PBEsol predicts that VHf2N3 (space group P2_1/m, No. 11) ((010)-layered antiferromagnetic order) has a density of states N(E) averaged over approximately EF ± 0.4 eV of 0.447 states/eV per atom, a largest atomic spin magnetic moment of 0.600 μB and an energy relative to the ferromagnetically initialized configuration of -28.77 meV per V atom.
r²SCAN gives OsRh3B8 (space group Amm2) a density of states N(E) averaged over approximately EF ± 0.4 eV of 0.383 states/eV per atom.
r2SCAN+rVV10 predicts that B2NP (space group P3m1, No. 156) (external pressure of 2 GPa) (remark: doubtful: the average over energy may be far from the value at the Fermi level itself, and can even change the other way) has a density of states N(E) averaged over approximately EF ± 0.4 eV of 0.222 states/eV per atom.
WC gives Ti7HfSi7Ge (space group Pm, No. 6) a density of states N(E) averaged over approximately EF ± 0.4 eV of 0.408 states/eV per atom.
PBEsol gives L10 FePt (space group P4/mmm, No. 123) (remark: not the ground state) a density of states N(E) averaged over approximately EF ± 0.4 eV of 1.073 states/eV per atom and a largest atomic spin magnetic moment of 2.820 μB. In experiments on it, the ordered moment is 2.8 μB (for Fe, by neutron diffraction, on a bulk sample).
PBEsol predicts that Ga2Al2Cu7 (space group P-6m2, No. 187) has a density of states N(E) averaged over approximately EF ± 0.4 eV of 0.218 states/eV per atom.
PBEsol gives ScMg4Ca (space group R3m, No. 160) (fixed CaMg4Nd cell) a density of states N(E) averaged over approximately EF ± 0.4 eV of 1.005 states/eV per atom.
GFN1-xTB (tight binding) predicts that MoWNb2S8 (space group P3m1, No. 156) (+3% (0001) biaxial strain) (remark: doubtful: it relaxed to a cell whose proportions differ from the given one's by over 8%) has a density of states N(E) averaged over approximately EF ± 0.4 eV of 0.492 states/eV per atom, a strain energy per atom of 16.45 meV per atom and a mean in-plane stress σ∥ (positive = tensile) of 4.797 GPa.
PBE predicts that Sn2HfPb3S9 (space group Cmmm, No. 65) (remark: doubtful) has a density of states N(E) averaged over approximately EF ± 0.4 eV of 0.279 states/eV per atom.
r²SCAN gives HfNb2TiO8 (space group Pm) (at 4 GPa) a density of states N(E) averaged over approximately EF ± 0.4 eV of 0.426 states/eV per atom.
AM05 gives Hf5Ti3N8 (space group C2/m) a density of states N(E) averaged over approximately EF ± 0.4 eV of 0.354 states/eV per atom.
PBE+D3(BJ) predicts that W3NbS3Se5 (space group Cm, No. 8) (uniaxially strained by -0.5% along [001]) (remark: doubtful) has a density of states N(E) averaged over approximately EF ± 0.4 eV of 0.269 states/eV per atom.
PBEsol gives In3Au2AlSb6 (space group C222) a density of states N(E) averaged over approximately EF ± 0.4 eV of 0.460 states/eV per atom.
r2SCAN+D3(BJ) predicts that W3TaS8 (space group Pmm2, No. 25) (-3% (010) biaxial strain) has a density of states N(E) averaged over approximately EF ± 0.4 eV of 0.255 states/eV per atom, a strain energy per atom of 32.67 meV per atom and a mean in-plane stress σ∥ (positive = tensile) of -10.01 GPa.
PBEsol gives NbRu2VO8 (space group Pm, No. 6) (fixed VTa2NbO8 cell) (remark: doubtful: the average over energy may be far from the value at the Fermi level itself, and can even change the other way) a density of states N(E) averaged over approximately EF ± 0.4 eV of 0.512 states/eV per atom.
PBE+D3(BJ) predicts that MoTaSe4 (space group P-3m1, No. 164) (-0.75% (0001) biaxial strain) has a density of states N(E) averaged over approximately EF ± 0.4 eV of 0.357 states/eV per atom, a strain energy per atom of 1.691 meV per atom and a mean in-plane stress σ∥ (positive = tensile) of -1.634 GPa.